crystal, symmetry, experiment, theory, "calculated direct gap Eg,dir [eV]"
GeZrO3, Amm2, -, HSE06@PBE, 4.241
SrAl2TiO6, R32, -, LDA, 1.914
PbSrZr2O6, P4mm, -, GGA-PBE, 3.338
ordered PbSe0.5Te0.5, P3m1, "PbSe0.5Te0.5 (alloy, Fm-3m): band gap = 0.3 eV (300 K, optical gap)", PBEsol0, 1.982